Calculated properties

crystal & space group & case & functional & remark & result & experiment \\
\hline
ZrSnSe4 & P-4m2 & - & PW91 & - & calculated band gap 0.00 eV & - \\
W2S3Se & - & sheet & PBE0@PBE & - & calculated lowest direct band-gap energy E$_{dir}$ 3.010 eV & - \\
Ti$_2$W$_5$ intermetallic & Fmmm & +2% [100] uniaxial strain & RPBE & - & density of states within about 0.2 eV of the Fermi energy 0.842 states/eV per atom & - \\
spinel cadmium selenochromite & Fd-3m & - & LDA & - & cell volume per atom 21.2 Å³ per atom & volume 22.12 Å³/atom (diffraction) \\
ordered Hg$_{0.5}$Cd$_{0.5}$Se & P3m1 & external pressure of 1 GPa & Stillinger-Weber (force field) & - & cell volume per atom 27.4 Å³ per atom & - \\
ruthenium nickel silicide RuNiSi$_2$ & P2$_1$ & ε$_{biax}$ = -2.4% in the (001) plane & PBEsol & - & first-shell Ni bond distance (max.) 2.841 Å; relative change in the (001) interplanar spacing 2.457 % & - \\
nickel zinc nitride Ni$_3$ZnN & Pm-3m & constrained to the Ni$_3$ZnC lattice & PBE & - & density of states within about 0.2 eV of the Fermi energy 0.678 states/eV per atom; maximum local spin moment 0.000 μ_B & - \\
gallium(II) selenide & - & atomically thin sheet, ε$_{biax}$ = +2.4% in plane & PBEsol & - & CBM depth below vacuum 4.20 eV & - \\
Sb$_3$B$_5$N$_8$ & Pmm2 & external pressure of 1 GPa & rev-vdW-DF2 & - & crystallographic density D$_x$ 4.467 g cm⁻³; mean NN distance 1.602 Å; average Sb-site bond length (3 nearest neighbors) 2.137 Å & - \\
ruthenium cobalt platinum silicide Ru$_2$CoPtSi$_8$ & R3m & - & MACE-MPA-0 (machine-learned potential) & doubtful: it relaxed to a cell whose proportions differ from the given one's by over 8% & lowest Γ-point phonon frequency excluding acoustic modes (imaginary reported as negative) 31.30 cm-1 & - \\
HfSiC$_2$ & P-6m2 & - & rev-vdW-DF2 & - & formation energy 0.38 eV per atom & - \\
chalcopyrite BeSnAs$_2$ & - & +1% uniaxial deformation along [110], cell otherwise fixed & PET-OMAD-S+D3(BJ) (machine-learned potential) & - & lowest Γ-point phonon frequency excluding acoustic modes (imaginary reported as negative) 71.18 cm-1 & - \\
indium(II) selenide & - & atomically thin sheet, uniaxial strain of +2.4% in the sheet plane, transverse to the shortest primitive vector, no Poisson relaxation & PBE0@PBE & - & calculated lowest direct band-gap energy E$_{dir}$ 2.600 eV & - \\
NbGe2Sb & R3m & on the lattice of VGe2Sb & LDA & - & calculated band gap 0.00 eV & - \\
Ag$_3$Cl$_2$Br & I4/mmm & - & r2SCAN & - & calculated lowest direct band-gap energy E$_{dir}$ 2.876 eV & - \\
Nb$_2$CN & P3m1 & - & optB88-vdW & - & density of states within about 0.2 eV of the Fermi energy 0.705 states/eV per atom; average Fermi velocity 3.667 10⁵ m/s & - \\
fluorite thorium oxide & - & ε$_{biax}$ = +1% in the (001) plane & r2SCAN & - & calculated lowest direct band-gap energy E$_{dir}$ 4.938 eV & unstrained ThO2 (Fm-3m): optical gap 6.0 eV (approximate value) \\
lithium copper bismuth sulfide LiCuBi$_2$S$_6$ & R3 & - & PBEsol & - & formation energy -0.19 eV per atom & - \\
LuScSi$_2$O$_7$ & C2 & - & r2SCAN & - & calculated band gap 5.35 eV & - \\
NbMoSe2Te2 & - & sheet & PBEsol+SOC & doubtful: it includes the strain energy of another functional's geometry & formation energy -0.50 eV per atom & - \\
GeSc2Se2Te2 & I-4m2 & - & PET-OMAD-S (machine-learned potential) & without LO-TO splitting & highest Γ-point phonon frequency 250 cm-1 & - \\
NbN & Fm-3m & at 10 GPa & WC & - & density of states within about 0.2 eV of the Fermi energy 0.433 states/eV per atom; average Fermi velocity 8.986 10⁵ m/s & - \\
CoF2 & P42/mnm & -1.6% biaxial strain in the (001) plane & SevenNet-l3i5 (machine-learned potential) & - & cell volume per atom 12.0 Å³ per atom & unstrained CoF2 (P42/mnm): volume 11.68 Å³/atom (293 K, diffraction) \\
tin silicide SnSi$_5$ & P3m1 & ε$_{biax}$ = -1.2% in the (0001) plane & LDA & - & energy difference ΔE with respect to the unstrained lattice 3.870 meV/atom; average in-plane stress (tensile positive) -2.421 GPa & - \\
Fe2PCl & - & sheet, -0.5% uniaxial strain along a shortest lattice vector & PBE & - & net magnetization 1.29 μB per atom & - \\
Zr$_4$Nb$_2$CN$_5$ & P-3m1 & - & MACE-MPA-0 (machine-learned potential) & - & formation energy -1.35 eV per atom & - \\
ordered PbS$_{0.5}$Se$_{0.5}$ & Amm2 & - & rev-vdW-DF2 & - & cell length a 4.385 Å; unit cell dimension b 4.217 Å; cell parameter along the c axis 11.85 Å; crystallographic density D$_x$ 7.961 g cm⁻³; mean NN distance 2.775 Å & - \\
AuTlO2 & R-3m & - & r²SCAN+rVV10 & - & cell volume per atom 14.3 Å³ per atom & - \\
In3Ga5Sb8 & Pm & -0.5% uniaxial strain along [001] & PBE & - & energy difference ΔE with respect to the unstrained lattice 0.186 meV/atom; uniaxial tensile stress (negative in compression) -0.348 GPa & - \\
beta-K$_2$Hg$_3$Ge$_2$S$_8$ & - & +2.25% [001]/[010] shear strain & AM05 & - & calculated band gap 1.56 eV & unstrained K2Hg3Ge2S8 (monoclinic, C2): band gap 2.7 eV \\
ordered NiGe$_{0.5}$Si$_{0.5}$ & Pmn2$_1$ & +3% [100] uniaxial strain & PBE & - & calculated band gap 0.00 eV & - \\
tantalum niobium oxide TaNbO$_5$ & P2$_1$/m & ε$_{biax}$ = +3% in the (001) plane & PET-OMAD-S (machine-learned potential) & - & energy difference ΔE with respect to the unstrained lattice 30.48 meV/atom; average in-plane stress (tensile positive) 11.81 GPa & - \\